Cs2Mn3Te4 (Ibam): calculated and measured properties

Volume: calculated: DFT (PBE) 35.41 Å³/atom; DFT (r2SCAN) 36.02 Å³/atom; r²SCAN+rVV10 34.73 Å³/atom | expt.: 35.18 Å³/atom (108 K, diffraction)